Simulation summary

| crystal | space group | system | method | remark | result | measured |
|---|---|---|---|---|---|---|
| NaAlTe₂ | I4/mcm | - | the study of doping limits (r2SCAN, against HSE06's band edges) | - | n-type doping limit below the CBM 0.84 eV; lowest Fermi level attainable by p-type doping, referenced to the VBM -0.14 eV; doping limit (lesser of n-type and p-type) -0.14 eV | - |
| Ba4InI3 | P2/c | (111) surface | r2SCAN+rVV10 | - | WF 2.3 eV | - |
| Ni8GaB15O32 | P1 | - | r2SCAN+U | - | mean atomic volume 8 Å³/atom | - |
| Ca₄Ir₆O₁₉ | I23 | - | DFT-r2SCAN | - | mass loss as O₂ in the first decomposition step 1.0 % | - |
| AlSiO₃ | P3̄1m | - | the study of doping limits (r2SCAN, against HSE06's band edges) | - | n-type doping limit below the CBM 2.43 eV; lowest Fermi level attainable by p-type doping, referenced to the VBM 1.73 eV | - |
| tetragonal Na₃PS₄ | P4̄2₁c | - | DFT-HSE06 | - | theoretical band-gap energy 3.4 eV | band gap = 4.05 eV (powder, UV-vis diffuse reflectance) |
| spinel ZnRh₂O₄ | - | - | DFT-HSE06 | - | theoretical band-gap energy 2.9 eV | band gap = 2.2 eV (spinel, approximate value) |
| Ni₂Se | Cmcm | - | DFT-r2SCAN | the magnetic order is undecided | largest local moment 0.57 μ_B; J_s 0.00 T; absolute spin polarisation at the Fermi level 0.00 %; energy of the lowest non-ferromagnetic order relative to the ferromagnetic state -1 meV per magnetic atom | - |
| W₂OsAl₂ | I4/mmm | - | DFT-r2SCAN | - | K_0 226 GPa | - |
| Sc₄AsTe₃ (101̄0) surface | P6₃/mmc | - | DFT-r2SCAN | - | molecular H₂O adsorption energy (DFT, r2SCAN) -1.04 eV | - |
| Zr₂ZnGa₃ (312̄) surface | Cm | - | DFT-r2SCAN | - | surface energy 1.6 J m-2 | - |
| Ca3Sc4O9 | R3 | - | DFT-r2SCAN | - | shear modulus of elasticity 62 GPa; Young's modulus E 162 GPa | - |
| Ca₂SnN₂ (110) surface | P4₂/mbc | - | DFT-r2SCAN | - | surface energy 0.8 J m-2 | - |
| AuSi (100) surface | Cmcm | - | r2SCAN+rVV10 | - | WF 4.5 eV | - |
| HfB | R-3m | - | DFT-r2SCAN | - | formation energy per atom -0.8 eV per atom | HfB (phase not stated): formation enthalpy = -47 kcal/mol (298 K) |
| Ac₂Au₃Zn | Fmmm | neutral Zn monovacancy | DFT-r2SCAN | - | M_tot(with vacancy) − M_tot(pristine) 0.00 μ_B | - |
| TiTe5 | Cmcm | - | DFT (LDA) | - | mean atomic volume 30 Å³/atom | - |
| CeNbO₄ | I4₁/a | - | DFT-r2SCAN | - | mean atomic volume 14 Å³/atom | CeNbO4 (C2/c): volume = 13.54 Å³/atom (100 K, diffraction) |
| Ho₈CoCu₈Pb₇ | Fmm2 | - | DFT-r2SCAN | 4f moments left out; the magnetic order is undecided | net spin moment 0.0 μB per atom | - |
| TlNbF₆ | R3̄ | - | r2SCAN+rVV10 | - | density ρ 4.99 g/cm^3; energy relative to the most stable decomposition products 41 meV atom⁻¹; cohesive energy (E_coh) 4.88 eV per atom | - |
| chalcopyrite MgGeP₂ | - | - | derived from HSE06, and from the study of doping limits (r2SCAN, against HSE06's band edges) | - | separation of the n-type and p-type Fermi-level pinning energies 1.53 eV | - |
| BiSbO4 | P21/c | (100) surface | r2SCAN+rVV10 | - | surface energy 0.7 J m-2 | - |
| Ti₂ZnAl (110) surface | P4/mmm | - | DFT-PBEsol | - | surface energy 1.9 J m-2 | - |
| LaNiAs2 | I-4m2 | (110) surface, no spin | DFT-r2SCAN | - | surface energy 0.6 J m-2 | - |